DFT results

SevenNet-l3i5 (machine-learned potential) run on Si3CGe2 [I-4m2], B on the C site (B_C), 1 in every 5 substituted finished: substitution energy = -0.89 eV
HSE06@PBE run on WMoS2Te2 [Cm], sheet, 2 layers (remark: doubtful) finished: electron affinity = 2.87 eV
PBEsol run on ordered Ga0.5Al0.5As [Cm], (010) surface, film 6.0 angstroms in thickness finished: ionization potential = 5.21 eV
PBE run on ordered Sc0.5Al0.5N [P3m1], (11-20) surface, film 10.0 angstroms in thickness finished: ionization potential = 4.26 eV
PBEsol run on MnZrO3 [R3c] (remark: not the ground state) finished: volume = 12.0 Å³/atom
LDA run on SnCuO2 [P4mm], sheet, 1 layer (remark: doubtful) finished: work function = 5.18 eV
r²SCAN+rVV10 run on CdI2-type hafnium(IV) selenide, ultrathin sheet, 3 layers thick finished: electron affinity = 5.03 eV
PBEsol run on Sc4COCl4, ultrathin sheet finished: lattice constant a = 3.355 Å, lattice constant b = 5.815 Å, height between the outermost atoms = 5.728 Å
MS2 run on dizinc stannate (Zn2SnO4) [Pbam], (010) surface, film 14.6 angstroms in thickness finished: electron affinity = 4.72 eV [measured: Zn2SnO4 (Fd-3m): electron affinity 4.33 eV]
r²SCAN+rVV10 run on Pd12ZrGe2Si3 [P-6] (remark: doubtful: it includes the strain energy of another functional's geometry) finished: formation energy = -0.63 eV/atom
GFN1-xTB (tight binding) run on Ge5Si7 [Cm] finished: bulk modulus = 79 GPa
rSCAN run on NiCo2SiGe [P3m1] finished: calculated band gap = 0.00 eV
PBE+D3(BJ) run on copper indium selenide (CuInSe2) [Pmn2_1], (100) surface, film 8.3 angstroms in thickness finished: ionization potential = 4.92 eV [measured: CuInSe2 (I-42d): ionisation energy 5.65 eV (single crystal, (011) face, photoelectron spectroscopy)]
PBEsol run on SnSi5C6 [P3m1], Al on the Sn site (Al_Sn), 1 in every 4 substituted finished: lattice constant a = 3.137 Å, lattice constant c = 15.55 Å, mean distance from the doped site to its 4 nearest neighbours = 1.967 Å, change in volume per atom = -1.600 %
Stillinger-Weber (force field) run on ordered Cd0.5Zn0.5Se [P3m1] finished: volume = 25.1 Å³/atom
PBEsol run on ordered Hf0.5Ti0.5Ga2 [I-4m2], Si on the Ga site (Si_Ga) (next to 6 Ga, 2 Hf and 4 Ti), 1 in every 16 substituted finished: substitution energy = 0.16 eV
r2SCAN run on PtNi3Al4 [Cmmm], (100) surface, film 5.8 angstroms in thickness finished: density of states within about 0.2 eV of the Fermi level = 0.471 states/eV per atom
PBEsol run on Al3NO3 [R-3m], Ge on the N site (Ge_N), 1 in every 4 substituted finished: lattice constant a = 5.714 Å, lattice constant c = 14.65 Å, mean distance from the doped site to its 4 nearest neighbours = 2.256 Å, change in volume per atom = 7.505 %
PBEsol run on CdMnTe2 [Cm], Br on the Te site (Br_Te) (next to 1 Cd and 3 Mn), 1 in every 16 substituted finished: substitution energy = 0.31 eV
PET-MAD-S 1.6+D3(BJ) (machine-learned potential) run on rock-salt potassium fluoride finished: formation energy = -3.02 eV/atom [measured: formation enthalpy -567.3 kJ/mol (298 K)]
optB88-vdW run on Hf4CN3 [R-3m], neutral Hf vacancy (V_Hf) (next to 3 C and 3 N), 32-atom simulation cell, with respect to the elemental phases (remark: doubtful: it includes the strain energy of another functional's geometry) finished: formation energy = 4.65 eV
TPSS run on selenium monosulfide (SeS) [P2], neutral O interstitial (O_i), supercell of 24 atoms, under selenium-rich conditions (remark: doubtful: it includes the strain energy of another functional's geometry) finished: formation energy = -0.34 eV
PBEsol run on Al4BAs4Sb [Cm] finished: formation energy = -0.17 eV/atom
PBEsol run on open-framework elemental silicon (Si24) [Cmcm] finished: volume = 21.6 Å³/atom [measured: Si (Fd-3m): volume 20.02 Å³/atom (300 K, diffraction)]